Within HSE06, K2ZrF6 (P-31m) is found to have a theoretical direct gap Eg,dir of 9.262 eV, a Hill-averaged shear modulus GH of 13.68 GPa, a Young's modulus (Voigt–Reuss–Hill average) of 35.67 GPa, a C11 of 47.03 GPa, a C12 of 21.83 GPa and a C13 of 23.57 GPa. Within r²SCAN+D3(BJ)-ATM, NaScBi2O6 (R3) is found to have an average volume per atom of 14 Å^3/atom. Within LAK, V3CN2 (Amm2) (lattice parameters set to Ta3CN2 values) is found to have a DOS near EF (about ±0.2 eV) of 0.306 states/eV per atom. trigonal BaSi2 was studied in r2SCAN, where its DOS near EF (about ±0.2 eV) equals 0.284 states/eV per atom and its mean magnitude of the group velocity on the Fermi surface equals 5.648 10⁵ m/s. zincblende ZnSe (F-43m) (uniaxial [110] strain of +0.5%) was studied in HSE12s, where its theoretical bandgap equals 2.6 eV. Experiment gives unstrained ZnSe (zincblende, F-43m) a band gap of 2.67 eV. BNbO4 (I-4) was studied in LDA+U (remark: doubtful), where its mh* (harmonic average over directions) equals 1.954 m₀. Cu6SiO8 (F-43m) was studied in r2SCAN, where its lowest Γ-point phonon frequency excluding acoustic modes (imaginary reported as negative) equals -42.00 1/cm. TiAg (Pmma) was studied in HSE06, where its average volume per atom equals 17 Å^3/atom. Experiment gives TiAg (P4/mmm) a volume of 17.17 Å³/atom (diffraction). Within PBEsol, PdB (I41/amd) (remark: doubtful: it relaxed to a cell whose proportions differ from the given one's by over 8%) is found to have a DOS near EF (about ±0.2 eV) of 0.575 states/eV per atom. Within PBEsol, KBr2 (C2/m) (remark: without LO-TO splitting) is found to have a top zone-centre optical mode of 212 1/cm. NbW3VC5 (P3m1) was studied in PBEsol, where its DOS near EF (about ±0.2 eV) equals 0.491 states/eV per atom, its Hill-averaged shear modulus GH equals 202.1 GPa, its Young's modulus (Voigt–Reuss–Hill average) equals 509.8 GPa, its C11 equals 612.9 GPa, its C12 equals 230.3 GPa and its C13 equals 169.2 GPa. AlTe (Fm-3m) was studied in r2SCAN, where its lattice constant a equals 5.841 Å, its density equals 5.152 g cm⁻³, its mean NN distance equals 2.921 Å, its shortest bond length from Al to its first coordination sphere equals 2.921 Å and its d_max from Al to its first coordination shell equals 2.921 Å. Within r2SCAN, AuCu2 (Immm) (remark: without LO-TO splitting) is found to have a top zone-centre optical mode of 200 1/cm. Cs4Zn2SnSi (Amm2) was studied in MS-B86bl, where its average volume per atom equals 44 Å^3/atom. Within MACE-MPA-0 (machine-learned potential), TaSiP (P4/nmm) (remark: without LO-TO splitting) is found to have a top zone-centre optical mode of 308 1/cm. Within PBEsol, Li2TlGaTe4 (I-4) (uniaxial [001] strain of +1%) (remark: without LO-TO splitting) is found to have a top zone-centre optical mode of 345 1/cm. Within PET-OMat-S (machine-learned potential), Rb2HfBr4I2 (C2/m) is found to have a Hill-averaged shear modulus GH of 2.20 GPa, a Young's modulus (Voigt–Reuss–Hill average) of 5.84 GPa, a Poisson's ratio (Voigt–Reuss–Hill average) of 0.328, a polycrystalline longitudinal elastic wave velocity vl of 1.442 km/s, a polycrystalline transverse sound velocity of 0.730 km/s and a θD^el of 70.51 K. V6WGe (Pm-3) was studied in HSE06 (remark: without LO-TO splitting), where its top zone-centre optical mode equals 309 1/cm. Within r2SCAN, ZrS (P4/nmm) (biaxially strained by +0.8% in the (110) plane) is found to have a lattice constant a of 3.610 Å, a lattice parameter c of 5.599 Å, a density of 5.610 g cm⁻³, a mean NN distance of 2.618 Å, a shortest bond length from Zr to its first coordination sphere of 2.618 Å and a d_max from Zr to its first coordination shell of 2.904 Å. As measured, unstrained ZrS (P4/nmm) has a = 3.55, c = 6.31 Å (diffraction). Within PBEsol, BaYTe2 (R-3m) (remark: without LO-TO splitting) is found to have a top zone-centre optical mode of 161 1/cm. AuInPd2 (P4mm) was studied in HISS+SOC (remark: doubtful), where its mean magnitude of the group velocity on the Fermi surface equals 9.902 10⁵ m/s. Within LDA, KF2 (I4/mmm) is found to have a DOS near EF (about ±0.2 eV) of 1.538 states/eV per atom and a mean magnitude of the group velocity on the Fermi surface of 0.783 10⁵ m/s. WCo (Pmma) was studied in PBEsol, where its DOS near EF (about ±0.4 eV) equals 0.904 states/eV per atom and its highest Γ-point phonon frequency of the simulation cell equals 268.5 1/cm. Mg2GeSe4 (I-42m) was studied in LDA (remark: without LO-TO splitting), where its top zone-centre optical mode equals 293 1/cm.